## SnO (Pmn2<sub>1</sub>), +4.5% shear strain between [100] and [001]
r2SCAN+rVV10 results
orientationally averaged effective hole mass (harmonic average): 0.720 m0

## VPd<sub>3</sub> (P6<sub>3</sub>/mmc), +0.75% biaxial strain in the (0001) plane
SevenNet-0 (machine-learned potential) results
atomic volume: 15 Å3/atom
experimental value: unstrained VPd3 (I4/mmm): volume 14.34 Å³/atom (diffraction)

## Cu3Ti-type Cu<sub>3</sub>Sn
optPBE-vdW results
atomic volume: 15 Å3/atom
experimental value: volume 14.05 Å³/atom (diffraction)

## VPtS4 (P2/m)
rev-vdW-DF2 results
net magnetic moment μ: 0.2 μB per atom

## Mo<sub>2</sub>Ga<sub>3</sub>Si (Fdd2)
r²SCAN results
atomic volume: 17 Å3/atom

## Cr<sub>4</sub>ZrSe<sub>8</sub> (P-3m1), +2.25% biaxial strain in the (0001) plane
PBEsol+SOC results
theoretical band gap: 0.0 eV

## Ta<sub>4</sub>MoSSe<sub>9</sub> (R3m), +2.4% biaxial strain in the (0001) plane, other dimensions held
BEEF-vdW results
DOS near E<sub>F</sub> (about ±0.4 eV): 0.560 states/eV per atom

## MnIrCoPb (F-43m)
PET-OMat-S (machine-learned potential) results
atomic volume: 16 Å3/atom